formula	symmetry	case	theory	remark	result	experimental value
AuBa2N	No. 160	-	PBEsol+D3(BJ)	doubtful: it includes the strain energy of another functional's geometry	ΔHf -0.55 eV atom⁻¹	-
Zr4Co3NiSi4	Pm	-	OFR2	-	calculated band-gap energy 0.00 eV	-
ZnNaCs2F6	No. 225	-	r²SCAN	doubtful: the average over energy may be far from the value at the Fermi level itself, and can even change the other way	mean density of states in a window of roughly ±0.2 eV centred on EF 0.909 states/eV per atom	-
MoAl6O12	No. 148	-	PBEsol+DMFT	-	max. long-lived d moment (PM state) 0.000 Bohr magnetons; instantaneous d-shell moment (maximum over sites) 1.539 Bohr magnetons	-
C4H6N4O3S2	No. 2	-	HSE06+D3	-	effective mass of electrons 2.81 m_0	-
HgRb2F6	No. 225	+1.6% uniaxial strain along [001]	r²SCAN	-	atomic volume 17.7 A^3/atom	-
C7H3F2As	No. 11	at 2 GPa	r2SCAN+D3(BJ)	doubtful: the cell isn't fully relaxed	directionally averaged hole effective mass (harmonic mean) 2.201 m_0	-
Pt3CuAl4	Pmmm	-	r²SCAN	-	D_calc 11.18 g/cm³; average nearest-neighbor distance 2.619 Å; a 3.282 Å; unit-cell parameter b 4.137 Å; unit cell dimension c 8.280 Å; average Pt-site bond length (8 nearest neighbors) 2.645 Å	-
Hg3Be2S5	R3m	-3% uniaxial strain along [0001]	r²SCAN	-	calculated lowest direct band-gap energy E_dir 0.663 eV	-
rambergite (manganese(II) sulfide)	-	spins up-up-down-down	HSE06	-	maximum site-projected spin moment 4.478 Bohr magnetons	MnS (wurtzite, P63mc): ordered moment = 5 μB (for Mn)
Cu2LuO4	No. 88	+1% uniaxial strain along [001]	r²SCAN	-	atomic volume 10.6 A^3/atom	-
RuAsSe	No. 4	-	r²SCAN	doubtful	effective mass of electrons 0.73 m_0	-
C12H10P2Te2	P1	-	r2SCAN+D3(BJ)	-	ΔHf 0.15 eV atom⁻¹	-
Cu5PtNi5W	No. 8	at 10 GPa	PET-MAD-S 1.6 (machine-learned potential)	-	atomic volume 11.2 A^3/atom	-
PtSn2S6	No. 164	-	PET-OMat-S+D3(BJ) (machine-learned potential)	-	bulk modulus B0 42 GPa	-
ZnCdBeSe3	No. 44	-	PBEsol	-	min. optical phonon freq. at Γ (imag. as negative) 45.78 cm-1; ⟨ε∞⟩ 7.168; long-wavelength refractive index n∞ averaged over polarisation directions 2.677	-
Fe2YSrO5	No. 123	-	PBEsol	without LO-TO splitting	highest-frequency Γ mode without LO–TO splitting 607 cm-1	-
M'-yttrium tantalate	No. 13	+3.6% shear strain between [100] and [010]	HSE06	-	average nearest-neighbor distance 1.970 Å; shortest Ta–neighbor distance in the first coordination shell 1.862 Å; distance from tantalum to the furthest atom in its first coordination sphere 2.229 Å	-
Co6Hf2C	No. 225	-	PBEsol	-	magnetization M 0.20 μB/atom	-
cubic Laves phase Co2Y	-	+0.8% biaxial strain in the (111) plane	MACE-MPA-0 (machine-learned potential)	-	atomic volume 15.5 A^3/atom	unstrained Co2Y (Fd-3m): volume = 15.65 Å³/atom (diffraction)
InAg2BaSe4	No. 121	-	HSE06	without LO-TO splitting	highest-frequency Γ mode without LO–TO splitting 206 cm-1	-
TiWO4	No. 109	+2.4% biaxial strain in the (001) plane, other dimensions held	MVS	doubtful: the average over energy may be far from the value at the Fermi level itself, and can even change the other way	mean density of states in a window of roughly ±0.4 eV centred on EF 0.514 states/eV per atom	-
SnInTi6	No. 25	-	HSE06	-	mean density of states in a window of roughly ±0.2 eV centred on EF 0.530 states/eV per atom	-
U2RbKO6	No. 225	+3% uniaxial strain along [111]	r²SCAN	-	magnetization M 0.20 μB/atom	-